Calculated properties

[PET-OMAD-S (machine-learned potential)] spinel ZnIn2O4 (space group Fd-3m): cell volume per atom = 13 Å3/atom
[r²SCAN+D3(BJ)] tetragonal tellurium diiodide (TeI₂) (space group P4₂/mnm): cell volume per atom = 49 Å3/atom
[GGA-PBEsol] gallium(III) phosphide (GaP), pressure: 4 GPa: cell volume per atom = 20 Å3/atom; vs measured: GaP (F-43m) at ambient pressure: volume = 20.24 Å³/atom (diffraction)
[MACE-MPA-0 (machine-learned potential)] rhombohedral SnSi₉ (space group R3m): cell volume per atom = 22 Å3/atom
[GGA-PBE] monoclinic ZrGe₃O₈ (space group P2/c), 25% unlike-species pairs, P2/c ordering: cell volume per atom = 12 Å3/atom
[GGA-PBEsol] Ti4InAlN2 (space group P-6m2): cell volume per atom = 13 Å3/atom
[GGA-PBEsol] tetragonal Ti₂HfBa₃O₉ (space group P4/mmm), pressure: 3 GPa: cell volume per atom = 13 Å3/atom
[MACE-MPA-0 (machine-learned potential)] tetragonal Nb₂Ta₃Hf₂C₇ (space group I4mm): cell volume per atom = 12 Å3/atom